Relaxed structures from a DFT study of interstitial Al in ZnS (F-43m)

They can include metastable forms and reference structures, such as a clean host or a free molecule. Learned potentials proposed many of the starting structures, and made any amorphous part.

A periodic cell (AlS27Zn27, atomic moments summing to 0.6 μB), relaxed in r2SCAN with forces of up to 0.13 eV/Å left:
55
Lattice="-8.0852 0 8.0852 0 8.0852 8.0852 -8.0852 8.0852 0" pbc="T T T"
Zn -0.134 2.737 2.643
Zn -2.848 5.488 2.715
S -4.107 4.048 3.995
S -6.804 6.794 3.953
S -9.508 9.439 4.003
Zn -2.766 2.714 5.342
Zn -0.099 5.429 5.347
Zn -5.396 5.478 5.254
Zn -8.125 8.157 5.311
Zn -5.55 10.799 5.327
Al -10.571 5.141 5.628
S -6.636 4.016 6.495
S -4.099 6.781 6.67
S -9.485 6.941 6.71
S -12.194 9.447 6.692
S -6.798 9.427 6.714
S -9.501 12.134 6.697
Zn -9.176 3.773 7.034
Zn -5.469 2.738 7.989
Zn -2.768 5.42 8.017
Zn -5.466 8.071 8.041
Zn -8.156 10.794 8.034
Zn -8.067 5.55 8.116
Zn -10.88 8.165 8.071
Zn -5.55 13.554 8.088
Zn -3.036 10.779 8.192
S -12.239 6.8 9.392
S -9.48 9.432 9.399
S -14.927 9.522 9.36
S -6.798 12.107 9.396
S -12.21 12.153 9.351
S -9.509 14.855 9.361
S -6.713 6.745 9.488
S -4.152 9.305 9.493
S -9.71 4.013 9.559
Zn -8.111 13.543 10.641
Zn -8.153 8.081 10.731
Zn -13.584 8.182 10.7
Zn -10.875 10.795 10.654
Zn -5.447 10.783 10.751
Zn -13.461 13.451 10.828
Zn -10.816 16.088 10.841
S -9.445 12.129 11.899
S -9.526 6.793 12.103
S -6.702 9.307 12.054
S -12.225 9.509 12.062
S -14.94 12.154 12.074
S -12.01 14.624 12.275
Zn -8.01 10.776 13.174
Zn -10.886 8.169 13.403
Zn -13.446 16.09 13.478
S -9.506 9.456 14.781
S -12.39 12.131 14.84
S -14.929 14.86 14.781
Zn -8.167 8.146 16.129

A periodic cell (AlS64Zn64, charge +1), relaxed in r2SCAN with forces of up to 0.11 eV/Å left:
129
Lattice="-10.7802 0 10.7802 0 10.7802 10.7802 -10.7802 10.7802 0" pbc="T T T"
Zn -0.011 0.01 0.006
Zn -2.687 2.673 0.014
Zn -2.692 0.011 2.688
Zn -8.12 5.393 2.743
Zn -2.694 5.373 2.723
Zn -10.781 8.095 2.696
Zn -5.435 8.127 2.718
Zn -8.096 10.795 2.702
Zn -5.384 2.628 2.76
S -6.744 6.739 4.047
S -9.434 9.435 4.043
S -12.128 12.132 4.04
S -4.057 4.037 4.052
Zn -8.066 2.658 5.416
Zn -2.692 2.705 5.382
Zn -10.736 5.393 5.36
Zn -5.396 5.396 5.399
Zn -0.012 5.384 5.385
Zn -8.086 8.096 5.39
Zn -2.703 8.087 5.397
Zn -10.775 10.794 5.382
Zn -5.399 10.782 5.392
Zn -8.094 13.474 5.384
Zn -16.144 10.709 5.462
S -6.74 4.04 6.737
S -9.431 6.741 6.733
S -4.044 6.735 6.741
S -12.14 9.45 6.723
S -6.739 9.432 6.739
S -9.434 12.13 6.74
S -14.832 12.155 6.722
S -12.13 14.82 6.741
Zn -10.76 8.128 8.043
Zn -13.435 10.88 8.037
Zn -8.178 16.135 8.049
Zn -10.722 2.629 8.097
Zn -5.388 2.713 8.09
Zn -8.079 5.396 8.081
Zn -2.697 5.39 8.087
Zn -5.392 8.086 8.086
Zn -0.022 8.081 8.092
Zn -18.798 10.707 8.118
Zn -8.085 10.783 8.079
Zn -2.703 10.775 8.083
Zn -10.782 13.478 8.082
Zn -5.429 13.469 8.051
Al -15.933 7.851 8.326
S -9.426 4.038 9.421
S -12.084 6.735 9.417
S -6.738 6.736 9.433
S -9.431 9.434 9.428
S -4.043 9.429 9.434
S -14.823 9.624 9.433
S -12.106 12.138 9.45
S -6.74 12.128 9.429
S -17.535 12.153 9.427
S -14.819 14.822 9.44
S -12.132 17.509 9.442
S -9.446 14.8 9.45
Zn -14.562 6.431 9.697
Zn -8.095 2.706 10.785
Zn -10.757 5.374 10.785
Zn -5.391 5.392 10.781
Zn -8.081 8.088 10.775
Zn -2.696 8.086 10.782
Zn -13.431 8.33 10.824
Zn -10.747 10.798 10.781
Zn -5.394 10.775 10.775
Zn -16.219 10.879 10.824
Zn -8.12 13.427 10.778
Zn -13.473 13.482 10.784
Zn -10.789 16.166 10.786
Zn -8.187 18.915 10.827
Zn -5.664 16.118 10.881
S -12.134 4.047 12.126
S -9.428 6.738 12.124
S -17.535 9.449 12.118
S -6.739 9.43 12.126
S -20.218 12.132 12.128
S -4.052 12.12 12.129
S -17.518 14.821 12.128
S -12.119 14.81 12.14
S -14.817 17.51 12.128
S -12.129 20.213 12.13
S -14.842 6.734 12.175
S -12.058 9.479 12.201
S -14.808 12.139 12.152
S -9.422 12.1 12.164
S -6.816 14.726 12.223
S -9.449 17.502 12.153
Zn -10.781 2.699 13.475
Zn -8.093 5.386 13.467
Zn -10.733 8.06 13.526
Zn -5.387 8.083 13.459
Zn -8.074 10.747 13.505
Zn -13.479 10.798 13.512
Zn -16.176 13.478 13.476
Zn -10.777 13.468 13.482
Zn -13.473 16.167 13.47
S -12.135 6.737 14.831
S -14.831 9.433 14.828
S -17.518 12.131 14.824
S -12.094 12.1 14.837
S -20.217 14.823 14.822
S -14.808 14.8 14.813
S -9.416 14.78 14.844
S -17.532 17.524 14.799
S -12.104 17.502 14.808
S -14.832 20.228 14.796
S -9.378 9.393 14.884
S -6.723 12.051 14.889
Zn -13.48 13.426 16.139
Zn -16.211 16.135 16.081
Zn -13.431 18.916 16.071
Zn -10.756 10.748 16.188
Zn -18.8 18.833 16.244
S -14.803 17.514 17.333
S -12.037 14.726 17.443
S -12.134 9.428 17.521
S -14.831 12.127 17.518
S -9.372 12.05 17.54
S -17.533 14.841 17.507
S -20.243 17.522 17.508
S -17.345 20.033 17.695
Zn -13.377 16.121 18.594
S -12.132 12.12 20.209
S -14.824 14.786 20.214
S -17.705 17.513 20.236
S -20.245 20.226 20.208

A periodic cell (AlS64Zn64, charge -1), relaxed in r2SCAN:
129
Lattice="-10.7802 0 10.7802 0 10.7802 10.7802 -10.7802 10.7802 0" pbc="T T T"
Zn -8.286 8.183 0.151
Zn -2.747 5.387 2.655
Zn -10.77 8.1 2.684
Zn -5.402 8.076 2.695
S -4.062 4.034 4.024
S -6.742 6.727 4.038
S -9.409 9.435 4.023
S -12.133 12.134 4.027
Zn -13.258 8.157 5.244
Zn -10.742 10.804 5.346
Zn -8.087 13.421 5.342
Zn -2.712 2.707 5.363
Zn -5.39 5.388 5.383
Zn -0.047 5.371 5.354
Zn -8.08 8.078 5.383
Zn -2.7 8.079 5.387
Zn -16.134 10.72 5.449
Zn -5.388 10.775 5.387
S -6.729 4.031 6.742
S -9.425 6.728 6.736
S -4.041 6.725 6.742
S -6.734 9.421 6.737
S -12.059 9.48 6.718
S -14.811 12.134 6.737
S -9.429 12.109 6.725
S -12.142 14.802 6.731
Zn -8.289 15.933 8.026
Zn -10.708 2.62 8.109
Zn -8.079 5.385 8.084
Zn -10.774 8.083 8.078
Zn -5.387 8.081 8.088
Zn -8.08 10.777 8.086
Zn -2.699 10.772 8.085
Zn -13.37 10.878 8.051
Zn -10.797 13.432 8.064
Zn -5.398 13.415 8.08
Zn -16.162 13.476 8.093
Zn -13.475 16.159 8.092
Zn -10.802 18.837 8.1
Zn -18.874 10.792 8.158
Zn -14.714 7.494 8.526
S -9.423 4.039 9.445
S -12.15 6.75 9.428
S -6.73 6.725 9.438
S -9.423 9.418 9.434
S -4.037 9.415 9.442
S -14.816 14.811 9.448
S -14.6 9.618 9.503
S -17.505 12.138 9.461
S -12.085 12.148 9.472
S -6.742 12.097 9.452
S -9.53 14.689 9.5
S -12.132 17.492 9.455
Zn -15.852 6.019 10.108
Zn -10.784 5.39 10.784
Zn -8.076 8.081 10.787
Zn -16.15 10.791 10.788
Zn -10.726 10.8 10.792
Zn -5.393 10.766 10.786
Zn -0.059 10.815 10.801
Zn -18.847 13.492 10.808
Zn -13.469 13.47 10.811
Zn -2.746 13.486 10.773
Zn -10.794 16.138 10.815
Zn -16.164 16.168 10.8
Zn -13.481 18.844 10.798
Zn -13.398 8.184 10.928
Zn -8.019 13.495 10.852
S -12.151 4.044 12.108
S -9.429 6.724 12.127
S -14.829 6.78 12.101
S -17.517 9.43 12.106
S -6.727 9.413 12.142
S -20.22 12.133 12.125
S -4.057 12.123 12.129
S -17.493 14.808 12.148
S -6.652 14.85 12.078
S -14.8 17.489 12.148
S -12.146 20.215 12.139
S -12.024 9.473 12.209
S -14.816 12.122 12.154
S -9.387 12.106 12.162
S -12.137 14.799 12.169
S -9.484 17.474 12.209
Zn -5.454 13.48 13.447
Zn -8.014 16.094 13.426
Zn -10.796 2.71 13.457
Zn -10.731 8.066 13.527
Zn -18.851 10.788 13.458
Zn -13.458 10.794 13.498
Zn -8.071 10.751 13.516
Zn -2.718 10.794 13.47
Zn -16.096 13.515 13.54
Zn -10.762 13.454 13.48
Zn -18.85 16.157 13.474
Zn -16.154 18.837 13.475
Zn -13.515 16.099 13.556
S -12.028 17.477 14.737
S -12.159 6.721 14.796
S -14.823 9.422 14.816
S -17.499 12.104 14.794
S -12.108 12.114 14.84
S -20.221 14.811 14.81
S -9.381 14.785 14.808
S -17.526 17.52 14.792
S -14.803 20.194 14.831
S -9.406 9.408 14.879
S -6.698 12.064 14.867
S -14.882 14.865 14.915
Zn -13.511 13.491 16.12
Zn -10.73 16.148 16.131
Zn -10.779 10.769 16.185
Zn -8.056 13.443 16.163
Zn -18.837 18.819 16.209
Zn -16.549 16.674 16.761
S -14.272 17.334 17.225
S -11.967 14.671 17.448
S -12.133 9.413 17.526
S -14.811 12.101 17.506
S -9.386 12.081 17.523
S -17.585 14.68 17.539
S -20.278 17.473 17.509
S -17.531 20.198 17.654
Al -17.062 18.099 18.647
Zn -13.291 15.936 18.785
S -14.805 14.797 20.134
S -12.151 12.138 20.215
S -20.288 20.246 20.234
S -18.115 17.304 20.469

A periodic cell (AlS64Zn64, atomic moments summing to 0.4 μB), relaxed in r2SCAN with forces of up to 0.14 eV/Å left:
129
Lattice="-10.7802 0 10.7802 0 10.7802 10.7802 -10.7802 10.7802 0" pbc="T T T"
Zn -8.223 8.133 0.09
Zn -5.392 2.68 2.722
Zn -8.072 5.386 2.705
Zn -10.782 8.091 2.694
Zn -8.098 10.778 2.687
S -4.035 4.048 4.043
S -6.725 6.743 4.046
S -9.433 9.431 4.043
S -12.135 12.128 4.031
Zn -8.05 2.684 5.423
Zn -2.695 2.692 5.389
Zn -10.766 5.386 5.401
Zn -5.382 5.395 5.395
Zn -0.033 5.364 5.377
Zn -8.086 8.086 5.391
Zn -2.689 8.084 5.394
Zn -16.121 10.733 5.447
Zn -10.789 10.778 5.378
Zn -5.388 10.773 5.39
Zn -8.116 13.42 5.361
S -4.033 6.735 6.744
S -12.13 9.424 6.723
S -6.735 9.426 6.741
S -9.445 12.098 6.733
S -12.136 14.807 6.746
S -6.714 4.049 6.761
S -9.431 6.744 6.753
S -14.794 12.121 6.764
Zn -8.195 16.061 8.013
Zn -10.749 2.678 8.082
Zn -8.081 5.394 8.093
Zn -10.787 8.096 8.085
Zn -5.388 8.082 8.088
Zn -18.809 10.733 8.132
Zn -13.387 10.831 8.087
Zn -8.086 10.772 8.088
Zn -2.692 10.771 8.086
Zn -5.412 13.417 8.064
Zn -16.153 13.473 8.103
Zn -10.777 13.46 8.08
Zn -13.474 16.166 8.094
Zn -10.792 18.848 8.095
Zn -14.897 7.463 9.327
S -9.437 4.051 9.441
S -6.732 6.734 9.441
S -9.432 9.427 9.441
S -4.04 9.423 9.436
S -6.745 12.108 9.446
S -14.806 14.81 9.45
S -12.123 17.501 9.447
S -12.176 6.789 9.459
S -17.495 12.121 9.46
S -12.069 12.152 9.469
S -9.461 14.757 9.451
S -14.517 9.711 9.738
Zn -8.088 2.694 10.779
Zn -10.802 5.395 10.773
Zn -8.082 8.083 10.785
Zn -10.699 10.836 10.806
Zn -5.389 10.771 10.784
Zn -0.029 10.802 10.771
Zn -13.455 13.473 10.803
Zn -8.054 13.489 10.806
Zn -10.777 16.145 10.785
Zn -16.162 16.166 10.782
Zn -13.472 18.858 10.782
Zn -16.171 10.828 10.865
Zn -13.213 8.266 11.07
S -12.148 4.042 12.109
S -9.442 6.729 12.12
S -14.8 6.782 12.093
S -17.532 9.425 12.127
S -6.732 9.421 12.133
S -20.224 12.127 12.118
S -4.053 12.141 12.115
S -17.51 14.807 12.119
S -14.808 17.5 12.131
S -12.132 20.216 12.124
S -14.789 12.149 12.185
S -9.365 12.141 12.185
S -12.102 14.8 12.155
S -6.702 14.826 12.152
S -9.473 17.487 12.179
S -11.913 9.545 12.345
Zn -8.101 5.364 13.441
Zn -2.704 10.802 13.448
Zn -10.796 2.7 13.459
Zn -13.482 5.391 13.46
Zn -16.173 8.095 13.473
Zn -8.045 10.761 13.527
Zn -16.177 13.459 13.478
Zn -10.744 13.482 13.511
Zn -13.471 16.146 13.48
Zn -16.161 18.846 13.463
Zn -10.647 8.056 13.61
Zn -13.45 10.838 13.559
S -12.134 6.729 14.815
S -14.815 9.428 14.825
S -17.523 12.098 14.811
S -20.226 14.808 14.811
S -14.805 14.756 14.794
S -17.534 17.489 14.771
S -12.076 17.486 14.784
S -14.82 20.225 14.788
S -9.316 9.406 14.938
S -12.068 12.14 14.891
S -6.695 12.093 14.883
S -9.391 14.815 14.861
Zn -13.388 18.91 16.035
Zn -16.244 16.061 16.06
Zn -10.727 10.76 16.209
Zn -13.449 13.488 16.199
Zn -18.765 18.78 16.273
S -14.679 17.378 17.134
S -12.123 9.422 17.524
S -14.809 12.109 17.509
S -17.547 14.741 17.489
S -12.098 14.823 17.55
S -20.266 17.488 17.505
S -9.37 12.093 17.558
S -17.397 20.114 17.639
Al -16.581 18.026 18.463
Zn -13.546 16.184 18.805
S -12.14 12.142 20.201
S -14.861 14.799 20.173
S -20.248 20.227 20.217
S -17.904 17.383 20.357
Zn -13.504 13.486 21.532
Zn -16.225 16.197 21.481

A periodic cell (AlS27Zn27, charge +3), relaxed in r2SCAN with forces of up to 0.22 eV/Å left:
55
Lattice="-8.0852 0 8.0852 0 8.0852 8.0852 -8.0852 8.0852 0" pbc="T T T"
Zn -0.115 0.123 0.116
Zn -2.598 2.6 0.1
Zn -5.395 5.394 0.253
Zn -2.562 0.142 2.562
Zn -0.105 2.599 2.594
Zn -5.386 2.721 2.724
Zn -8.065 5.399 2.722
Zn -2.723 5.384 2.724
Zn -5.401 8.061 2.723
S -4.047 4.04 4.051
S -6.735 6.726 4.05
S -9.425 9.431 4.074
Zn -5.392 0.249 5.392
Zn -8.063 2.72 5.401
Zn -2.721 2.719 5.387
Zn -10.534 5.396 5.389
Zn -5.392 5.39 5.392
Zn -0.252 5.392 5.393
Zn -8.062 8.06 5.386
Zn -2.723 8.062 5.402
Zn -5.393 10.531 5.392
S -6.735 4.04 6.737
S -4.048 6.724 6.737
S -9.408 6.761 6.774
S -6.767 9.401 6.77
S -12.098 9.451 6.773
S -9.461 12.093 6.769
Zn -5.401 2.719 8.064
Zn -8.062 5.383 8.063
Zn -2.721 5.399 8.067
Zn -10.764 8.105 8.105
Zn -5.384 8.06 8.062
Zn -8.1 10.771 8.1
S -9.435 4.066 9.436
S -6.77 6.762 9.41
S -14.799 9.428 9.443
S -9.436 9.437 9.438
S -4.074 9.431 9.43
S -12.104 12.094 9.41
S -9.429 14.795 9.434
S -12.097 6.762 9.462
S -6.766 12.093 9.463
Zn -5.389 5.397 10.537
Zn -8.106 8.105 10.763
Zn -10.773 10.774 10.773
S -9.46 6.764 12.1
S -12.101 9.4 12.103
S -6.772 9.451 12.1
S -9.408 12.093 12.105
S -14.763 12.172 12.19
S -12.185 14.758 12.191
Al -13.474 13.472 13.479
S -9.437 9.428 14.799
S -12.183 12.169 14.773
S -14.768 14.751 14.77

A periodic cell (AlS27Zn27, charge -1), relaxed in r2SCAN with forces of up to 0.16 eV/Å left:
55
Lattice="-8.0852 0 8.0852 0 8.0852 8.0852 -8.0852 8.0852 0" pbc="T T T"
Zn -0.06 2.641 2.634
Zn -2.764 5.367 2.645
Zn -5.434 8.077 2.675
S -4.04 4.019 4.045
S -9.47 9.418 4.019
S -6.752 6.72 4.051
Zn -0.15 5.253 5.332
Zn -5.441 10.707 5.341
Zn -2.694 2.69 5.385
Zn -5.394 5.372 5.392
Zn -2.74 8.048 5.359
Zn -8.123 8.081 5.375
Zn -12.354 7.427 6.427
S -6.738 4.013 6.738
S -4.031 6.689 6.74
S -9.501 6.751 6.731
S -6.777 9.406 6.731
S -9.466 12.036 6.798
S -11.901 9.61 7.006
Zn -8.134 5.363 8.008
Zn -5.395 8.062 8.026
Zn -0.148 8.159 8.092
Zn -13.489 10.816 8.144
Zn -10.812 13.417 8.139
Zn -8.074 10.753 8.161
Zn -10.575 8.193 8.326
S -6.759 6.686 9.274
S -9.481 4.02 9.38
S -12.155 6.75 9.391
S -14.864 9.401 9.39
S -4.075 9.448 9.363
S -6.686 12.126 9.431
S -9.418 14.792 9.404
S -12.178 12.112 9.512
S -9.212 9.38 9.681
Zn -2.62 8.169 10.612
Zn -5.562 5.444 10.838
Zn -10.748 10.782 10.777
Zn -5.392 10.77 10.789
Zn -8.079 13.457 10.757
Zn -7.797 7.836 11.034
S -11.848 14.703 11.728
S -9.539 6.663 12.105
S -12.144 9.4 12.087
S -14.915 11.982 12.102
S -9.383 12.098 12.141
S -6.566 9.453 12.276
Al -5.993 7.137 12.897
Zn -10.836 13.479 13.385
Zn -8.05 10.75 13.457
S -12.192 12.094 14.729
S -9.504 9.454 14.765
S -15.267 14.673 14.967
Zn -13.535 13.544 16.021
Zn -10.853 10.809 16.093

A periodic cell (AlS27Zn27, charge -1), relaxed in r2SCAN with forces of up to 0.19 eV/Å left:
55
Lattice="-8.0852 0 8.0852 0 8.0852 8.0852 -8.0852 8.0852 0" pbc="T T T"
Zn -2.792 5.338 2.546
S -4.028 3.99 4.003
S -6.719 6.719 3.994
S -9.462 9.43 3.974
Zn -5.375 5.355 5.349
Zn -8.087 8.089 5.285
Zn -8.09 2.739 5.361
Zn -2.844 8.199 5.362
Zn -10.761 10.788 5.403
Zn -13.226 8.232 5.585
S -9.434 6.703 6.545
S -6.77 9.487 6.612
S -6.721 4.008 6.712
S -4.042 6.742 6.668
S -9.376 12.154 6.688
S -11.849 9.394 6.942
Zn -5.342 8.19 7.871
Zn -8.17 5.375 7.972
Zn -2.685 5.402 8
Zn -13.395 10.777 8.027
Zn -8.09 10.802 8.05
Zn -10.43 7.814 8.361
S -6.521 6.642 8.98
S -9.485 3.95 9.323
S -14.827 9.436 9.34
S -4.064 9.436 9.341
S -12.253 6.699 9.354
S -12.082 12.139 9.393
S -6.723 12.138 9.377
S -9.421 14.831 9.364
S -9.239 9.511 9.557
Al -8.681 7.161 10.172
Zn -5.449 5.44 10.632
Zn -8.131 2.656 10.677
Zn -13.517 8.085 10.705
Zn -2.707 8.099 10.69
Zn -10.743 10.796 10.71
Zn -5.361 10.812 10.701
Zn -8.076 13.487 10.722
Zn -6.98 7.487 11.798
S -12.192 9.49 12.022
S -14.877 12.131 11.977
S -9.422 12.138 12.077
S -12.181 14.877 12.055
S -9.872 6.612 12.268
S -6.459 9.646 12.341
Zn -8.131 5.479 13.284
Zn -13.541 10.846 13.346
Zn -10.821 13.492 13.344
S -9.455 9.435 14.728
S -12.164 12.143 14.712
S -14.826 14.867 14.71
Zn -8.096 8.104 16.083
Zn -10.828 10.767 16.052
Zn -13.538 13.48 16.06

A periodic cell (AlS27Zn27, charge -1), relaxed in r2SCAN with forces of up to 0.14 eV/Å left:
55
Lattice="-8.0852 0 8.0852 0 8.0852 8.0852 -8.0852 8.0852 0" pbc="T T T"
Zn -2.79 0.161 2.696
Zn -5.398 8.128 2.73
S -4.024 4.053 4.009
S -6.735 6.717 4.039
S -9.443 9.468 4.018
Zn -8.097 8.086 5.304
Zn -8.169 2.827 5.4
Zn -2.669 2.771 5.38
Zn -10.867 5.527 5.412
Zn -5.315 5.459 5.391
Zn -2.711 8.035 5.408
S -6.358 9.089 6.426
S -9.156 11.917 6.6
S -6.775 4.134 6.716
S -9.487 6.852 6.728
S -12.204 9.54 6.682
S -3.723 6.439 6.775
Zn -5.058 7.807 7.919
Zn -8.136 5.485 8.05
Zn -13.471 5.602 7.997
Zn -10.925 8.152 8.013
Zn -8.119 0.133 8.064
Zn -5.453 2.79 8.07
Zn -6.96 9.642 8.524
Zn -10.276 13.03 8.683
Al -8.592 11.313 8.853
S -9.442 4.084 9.397
S -12.137 6.796 9.427
S -6.781 6.875 9.357
S -14.813 9.471 9.428
S -4.146 9.498 9.359
S -12.331 12.214 9.493
S -6.613 12.555 9.524
S -9.476 15.089 9.466
S -9.859 9.385 9.582
Zn -8.199 8.243 10.718
Zn -5.494 10.935 10.708
Zn -8.091 2.735 10.753
Zn -10.789 5.442 10.763
Zn -5.499 5.538 10.778
Zn -8.258 13.614 10.759
Zn -10.963 10.959 10.853
S -9.413 6.761 12.09
S -6.845 9.578 12.083
S -14.831 12.179 12.087
S -12.216 14.949 12.123
S -12.125 9.427 12.173
S -9.545 12.246 12.195
Zn -8.096 5.416 13.446
Zn -5.502 8.243 13.42
Zn -13.464 10.853 13.416
S -9.49 9.507 14.792
S -12.192 12.215 14.808
S -14.888 14.939 14.764
Zn -10.835 10.866 16.138

A periodic cell (AlS27Zn27, charge +3), relaxed in HSE06:
55
Lattice="-8.0852 0 8.0852 0 8.0852 8.0852 -8.0852 8.0852 0" pbc="T T T"
Zn -2.734 0.199 2.621
Zn -0.116 2.688 2.649
Zn -7.932 5.394 2.69
Zn -2.783 5.386 2.691
Zn -5.446 8.053 2.687
S -4.114 4.036 4.036
S -6.789 6.758 4.078
S -9.492 9.441 4.056
Zn -2.776 2.718 5.364
Zn -5.443 5.381 5.364
Zn -0.109 5.426 5.391
Zn -8.164 8.087 5.391
Zn -2.769 8.07 5.372
Zn -5.467 10.758 5.406
Zn -5.541 0.1 5.485
Zn -8.066 2.605 5.476
Zn -10.841 5.333 5.576
S -6.803 4.063 6.739
S -9.498 6.74 6.747
S -4.152 6.76 6.714
S -12.159 9.427 6.744
S -6.834 9.43 6.729
S -9.493 12.106 6.721
Zn -2.732 5.457 7.885
Zn -8.049 0.096 7.982
Zn -5.542 2.606 7.991
Zn -8.203 5.352 8.082
Zn -10.857 8.061 8.112
Zn -5.473 8.107 8.053
Zn -8.159 10.779 8.079
Zn -2.774 10.786 8.086
Zn -5.449 13.476 8.108
S -9.531 4.034 9.428
S -12.198 6.723 9.431
S -9.494 9.419 9.421
S -4.155 9.445 9.396
S -6.791 12.088 9.408
S -9.48 14.824 9.423
S -6.81 6.705 9.452
S -14.879 9.425 9.455
S -12.242 12.176 9.489
Al -5.599 5.365 10.78
Zn -8.197 8.085 10.813
Zn -10.829 10.59 10.843
Zn -5.445 10.799 10.784
Zn -10.741 13.471 10.781
S -9.523 6.724 12.12
S -6.801 9.42 12.103
S -14.91 12.128 12.108
S -9.476 12.113 12.138
S -12.252 14.747 12.054
S -12.237 9.4 12.152
S -9.527 9.419 14.818
S -12.238 12.094 14.843
S -14.878 14.793 14.816

A periodic cell (AlS27Zn27, charge +2, net moment 1 μB), relaxed in HSE06:
55
Lattice="-8.0852 0 8.0852 0 8.0852 8.0852 -8.0852 8.0852 0" pbc="T T T"
Zn -0.058 2.708 2.651
Zn -2.822 5.468 2.664
S -4.114 4.071 3.999
S -6.827 6.775 3.981
S -9.511 9.477 3.997
Zn -0.094 5.41 5.35
Zn -5.449 5.469 5.292
Zn -2.817 8.102 5.296
Zn -8.127 8.176 5.303
Zn -5.524 10.776 5.311
Zn -2.762 2.743 5.35
Al -10.718 5.273 5.48
S -6.822 4.068 6.681
S -9.501 6.821 6.696
S -4.113 6.756 6.683
S -6.803 9.444 6.718
S -12.201 9.478 6.688
S -9.501 12.144 6.697
Zn -9.2 3.738 7.001
Zn -2.763 5.411 8.02
Zn -5.451 8.096 8.019
Zn -8.163 10.811 8.036
Zn -5.463 2.709 8.054
Zn -0.061 8.111 8.053
Zn -10.895 8.175 8.071
Zn -5.533 13.542 8.073
Zn -8.045 5.662 8.15
Zn -3.021 10.695 8.178
S -9.517 4.066 9.379
S -12.217 6.773 9.371
S -9.481 9.443 9.396
S -14.903 9.461 9.38
S -6.804 12.123 9.396
S -12.201 12.153 9.367
S -9.513 14.846 9.364
S -6.693 6.791 9.506
S -4.155 9.328 9.51
Zn -13.557 8.123 10.726
Zn -8.18 8.095 10.747
Zn -10.889 10.776 10.674
Zn -5.451 10.823 10.749
Zn -8.127 13.544 10.667
Zn -13.474 13.434 10.81
Zn -10.784 16.12 10.813
S -6.691 9.328 12.045
S -9.49 12.14 12.018
S -9.515 6.756 12.085
S -12.215 9.473 12.07
S -14.915 12.154 12.083
S -12.052 14.693 12.235
Zn -8.023 10.693 13.179
Zn -13.474 16.121 13.503
S -9.513 9.463 14.772
S -12.265 12.142 14.793
S -14.921 14.845 14.772

A periodic cell (AlS27Zn27, charge +1), relaxed in HSE06:
55
Lattice="-8.0852 0 8.0852 0 8.0852 8.0852 -8.0852 8.0852 0" pbc="T T T"
Zn -2.812 5.459 2.658
S -4.117 4.07 3.995
S -6.822 6.781 3.977
S -9.515 9.48 3.987
Zn -2.765 2.74 5.348
Zn -0.092 5.414 5.348
Zn -5.453 5.46 5.3
Zn -8.126 8.195 5.301
Zn -5.536 10.784 5.323
Al -10.601 5.167 5.596
S -6.791 4.066 6.663
S -4.115 6.761 6.681
S -9.495 6.937 6.702
S -6.798 9.438 6.725
S -12.211 9.482 6.686
S -9.498 12.141 6.701
Zn -9.245 3.749 6.957
Zn -5.473 2.727 8.038
Zn -2.766 5.415 8.022
Zn -5.456 8.084 8.039
Zn -8.158 10.803 8.044
Zn -8.099 5.661 8.094
Zn -10.898 8.195 8.073
Zn -5.552 13.546 8.079
Zn -3.042 10.728 8.162
S -9.535 4.063 9.41
S -12.222 6.78 9.375
S -9.476 9.436 9.403
S -14.905 9.472 9.379
S -6.798 12.116 9.401
S -12.207 12.156 9.365
S -9.514 14.856 9.359
S -6.708 6.753 9.492
S -4.14 9.315 9.514
Zn -8.12 13.548 10.645
Zn -8.16 2.725 10.727
Zn -13.555 8.136 10.728
Zn -8.159 8.085 10.743
Zn -10.88 10.784 10.663
Zn -5.448 10.8 10.751
Zn -13.45 13.449 10.834
Zn -10.798 16.086 10.844
S -9.459 12.135 11.911
S -9.518 6.761 12.084
S -6.686 9.317 12.06
S -12.213 9.485 12.072
S -14.918 12.155 12.078
S -12 14.635 12.288
Zn -8.04 10.73 13.156
Zn -10.892 8.116 13.393
Zn -13.442 16.089 13.489
S -9.512 9.436 14.772
S -12.369 12.134 14.825
S -14.925 14.855 14.772
Zn -8.155 8.125 16.13

A periodic cell (AlS27Zn27, net moment 1 μB), relaxed in HSE06 with forces of up to 0.16 eV/Å left:
55
Lattice="-8.0852 0 8.0852 0 8.0852 8.0852 -8.0852 8.0852 0" pbc="T T T"
Zn -0.092 2.707 2.619
Zn -5.488 8.091 2.632
S -4.089 4.067 4.023
S -6.812 6.738 3.986
S -9.479 9.456 4.023
Zn -5.469 5.413 5.345
Zn -8.101 8.123 5.341
Zn -2.789 8.062 5.328
Zn -5.555 10.714 5.289
Zn -2.75 2.716 5.371
Zn -0.079 5.396 5.351
Zn -9.543 4.728 6.617
S -6.87 4.107 6.719
S -4.12 6.738 6.702
S -12.185 9.45 6.725
S -6.785 9.401 6.738
S -9.477 12.125 6.717
S -9.196 6.979 6.999
Zn -5.497 2.716 8.018
Zn -2.764 5.389 8.03
Zn -10.859 8.118 8.095
Zn -5.379 8.144 8.086
Zn -8.137 10.768 8.065
Zn -5.589 13.563 8.104
Zn -7.858 5.601 8.359
S -9.478 4.104 9.345
S -9.52 14.859 9.349
S -12.22 6.745 9.386
S -14.916 9.441 9.36
S -9.465 9.4 9.415
S -12.217 12.124 9.353
S -6.789 12.106 9.41
S -4.035 9.446 9.463
S -6.542 6.844 9.655
Zn -10.915 10.713 10.646
Zn -8.096 13.561 10.614
Zn -10.858 5.418 10.729
Zn -8.116 8.14 10.817
Zn -5.426 10.798 10.762
Zn -10.804 16.15 10.801
Zn -13.366 13.405 10.922
S -9.352 12.021 11.72
S -9.499 6.736 12.08
S -12.222 9.392 12.065
S -14.936 12.121 12.071
S -6.727 9.439 12.152
S -12 14.746 12.277
Al -11.24 12.634 13.058
Zn -8.206 10.8 13.359
Zn -13.481 16.144 13.476
S -9.551 9.446 14.732
S -14.935 14.869 14.771
S -12.566 12.02 14.937
Zn -8.206 8.143 16.085
Zn -10.907 10.82 16.07
